Simulation summary

Crystal  Symmetry  Theory  V/N [Å3/atom]  experiment
Ba<sub>8</sub>Sr<sub>2</sub>AgAu<sub>3</sub>O<sub>16</sub>  P-4m2  r2SCAN meta-GGA  17.1  -
La<sub>4</sub>Co<sub>3</sub>O<sub>9</sub>  Pnma  r2SCAN meta-GGA  13.6  -
Sm<sub>6</sub>NpO<sub>12</sub>  R-3  r2SCAN meta-GGA  15.0  -
PKU-5 (Al4B6O15)  -  HSE06 hybrid DFT  9.8  -
Ho<sub>3</sub>Cu<sub>4</sub>Ge<sub>4</sub>  Immm  r2SCAN meta-GGA  17.2  volume = 17.33 Å³/atom (diffraction)
Hf<sub>2</sub>Ti<sub>3</sub>Sn<sub>5</sub>O<sub>15</sub>  Pmm2  r2SCAN meta-GGA  13.5  -
LaPt<sub>2</sub>Al<sub>2</sub>  P4/nmm  DFT (PBEsol)  19.1  -
Dy<sub>5</sub>Ni<sub>2</sub>Sb  I4/mcm  r²SCAN+rVV10  23.6  -
B<sub>6</sub>P  R-3m  HSE06 hybrid DFT  8.7  -
Cs8Sm7GaGe8Se32  P1  HSEsol  31.0  -
Ni<sub>7</sub>AlS<sub>16</sub>  R-3  r2SCAN meta-GGA  15.5  -
Ni8Si  I4/mmm  DFT (PBEsol)  10.3  -